First-principles data

compound; symmetry; system; measured; functional; volume [Å³ per atom]
rutile MgF2; -; relaxed from the Pnnm structure; volume 10.87 Å³/atom (diffraction); DFT-PBE; 11
rhombohedral indium aluminum phosphide In2Al5P7; R3m; -; -; GFN1-xTB (tight binding); 23